DFT results

1. SnSTe, 2D slab: PBE density of states within about 0.2 eV of the Fermi level 0.208 states/eV per atom
2. InGaAlP3 (Cm), -3% uniaxial strain along [010]: r²SCAN (remark: doubtful) mean electron mass 0.36 m_e
3. ZrTiC2 (Pmmn): MACE-MPA-0 (machine-learned potential) energy of formation -0.80 eV/atom
4. rock salt zirconium(III) nitride (Fm-3m), at 8 GPa: optB88-vdW volume 11.8 Å³/atom; vs observed: ZrN (Fm-3m) at ambient pressure: volume = 11.99 Å³/atom (diffraction)
5. ordered Si0.5Sn0.5 (P6_3mc): HSE06 calculated smallest direct gap 0.690 eV
6. AuCu6 (R-3m), -1% uniaxial strain along [0001]: PBEsol density of states within about 0.2 eV of the Fermi level 0.302 states/eV per atom, energy relative to the unstrained cell 0.808 meV/atom
7. Ba3Fe2O6 (I4/mmm): LDA energy of formation -2.36 eV/atom
8. AuNi3Sn4 (Pmma): r²SCAN calculated band gap 0.00 eV
9. SrEuRu4Al6 (P6/mmm): PBEsol energy of formation -0.41 eV/atom
10. CoFe (P-6m2), -0.5% biaxial strain in the (0001) plane: PBE strain normal to the (0001) plane 0.442 %
11. ordered Mg0.5Zn0.5O (P3m1), at 2.5 GPa: rigid-ion Morse (force field) volume 11.7 Å³/atom
12. ordered Ca0.25Sr0.75O2 (R-3): LDA volume 14.3 Å³/atom
13. InBPBi (Pmm2): MACE-MPA-0 (machine-learned potential) (remark: doubtful: it relaxed to a cell whose proportions differ from the given one's by over 8%; without LO-TO splitting) top optical phonon 524 cm-1
14. Ti2Ni (Fd-3m), at 6 GPa: r²SCAN (remark: doubtful: the average over energy may be far from the value at the Fermi level itself, and can even change the other way) density of states within about 0.4 eV of the Fermi level 1.231 states/eV per atom
15. MoVS3Se (P3m1), +1.5% uniaxial strain along [1-100]: PBE+D3(BJ) volume 17.7 Å³/atom
16. AgAuB2C2 (P-3m1), -2% biaxial strain in the (0001) plane: rev-vdW-DF2 volume 10.9 Å³/atom